DFT results

| crystal | symmetry | system | method | remark | result | measured |
|---|---|---|---|---|---|---|
| NiTa2Br12 | P-1, #2 | - | rVV10 | doubtful | hole conductivity effective mass (directional harmonic mean) 1.248 m_0 | - |
| TiCo7 | P-6m2, #187 | - | PBEsol | doubtful | DOS within ~0.2 eV of E_F 1.095 states/eV per atom; spin polarization around the Fermi energy -53.59 %; G_Hill 95.68 GPa; VRH Young's modulus 252.0 GPa; second-order elastic constant C11 357.0 GPa; second-order elastic constant C12 196.2 GPa | - |
| Fe5MnSi2 | P-4m2 | - | AM05 | - | net magnetization 0.89 μ_B/atom | - |
| C10H10O4Te2 | P-1, #2 | at 0.5 GPa | DD-r²SCANH | - | calculated bandgap energy 4.42 eV | - |
| PbSi5 | Fmm2 | - | PBEsol | - | volume 24.0 Å³ per atom | - |
| MnFe2Si3 | Cmmm, #65 | on the lattice of MnFe2Ge3 | PBEsol+DMFT | - | largest long-lived d-shell local moment in the paramagnetic state 2.259 Bohr magnetons; max. instantaneous d moment 2.755 Bohr magnetons | - |
| Zr3Se2 | I4/mmm | at 4.5 GPa | rVV10 | - | volume 21.1 Å³ per atom | - |
| tantalum disulfide | R-3m, #166 | -1% uniaxial strain along [11-20] | HSE03 | - | DOS within ~0.2 eV of E_F 0.428 states/eV per atom; avg. Fermi velocity v_F 6.043 10⁵ m/s | - |
| InGaAl4As4P2 | Cm, #8 | - | PBEsol | - | formation energy -0.39 eV atom⁻¹ | - |
| C24H56BiI9N4 | P-1, #2 | - | HSE06 | - | calculated minimum direct energy gap 2.897 eV | optical gap 1.58 eV (absorption onset) |
| Hg2MgSTe2 | I-4m2, #119 | +1% biaxial strain in the (110) plane | PBEsol+D3(BJ) | doubtful: the gap is so narrow that the bands may be crossed or inverted | calculated bandgap energy 0.14 eV | - |
| Mn4CoAl5 | P4/mmm, #123 | - | PET-OMat-S (machine-learned potential) | - | wavenumber of the lowest-lying optical phonon at the Brillouin zone centre (negative if imaginary) 88.91 cm^-1 | - |
| Os2Sb2TeS | P-1 | -2.4% uniaxial strain along [010] | HSE06 | - | calculated minimum direct energy gap 1.423 eV | - |
| Hf4Ru3Co | Pmmm | +1% biaxial strain in the (001) plane | LDA | - | calculated bandgap energy 0.00 eV | - |
| BaZrTi2O7 | C2, #5 | - | mBJ | - | electron band mass 2.12 m_0 | - |
| IrCu2Al4 | Cmmm, #65 | - | AM05 | - | DOS within ~0.2 eV of E_F 0.247 states/eV per atom | - |
| BaLuCuTe3 | Cmcm | - | r2SCAN | - | density ρ 6.819 g/cm³; mean nearest-neighbour (NN) spacing 2.845 Å; cell parameter a 4.400 Å; unit-cell parameter b 14.90 Å; c lattice constant 11.28 Å; ⟨d_NN⟩ (Lu site, 6-fold coordination) 3.030 Å | - |
| Sc4Fe3Pd | Cmmm, #65 | - | PBEsol | doubtful: two programs disagree under PBEsol | highest spin magnetic moment among all atomic sites 1.455 Bohr magnetons | - |
| Zr2MoAg | P4/mmm, #123 | - | MACE-MPA-0 (machine-learned potential) | - | G_Hill 35.39 GPa; VRH Young's modulus 96.66 GPa; second-order elastic constant C11 189.3 GPa; second-order elastic constant C12 95.79 GPa; second-order elastic constant C13 93.60 GPa; second-order elastic constant C33 145.7 GPa | - |
| AgCuTeO4 | I-4 | - | MACE-MPA-0 (machine-learned potential) | doubtful: it relaxed to a cell whose proportions differ from the given one's by over 8% | formation energy -0.69 eV atom⁻¹ | - |
| gallium(II) sulfide | I4/mmm, #139 | - | PBEsol | - | volume 17.4 Å³ per atom | GaS (P63/mmc): volume 21.57 Å³/atom (diffraction) |
| PbZnSeTe | P2/m, #10 | - | PET-OMat-S (machine-learned potential) | - | bulk modulus K 45 GPa | - |
| Lu2C3N6 | C2/m | - | PBEsol | doubtful | hole conductivity effective mass (directional harmonic mean) 1.328 m_0 | - |
| CsUZrTe5 | Pmma, #51 | +1.5% shear strain between [001] and [010] | SevenNet-l3i5 (machine-learned potential) | - | ΔE vs. the undeformed cell 0.104 meV/atom; shear stress σ_s 0.061 GPa | - |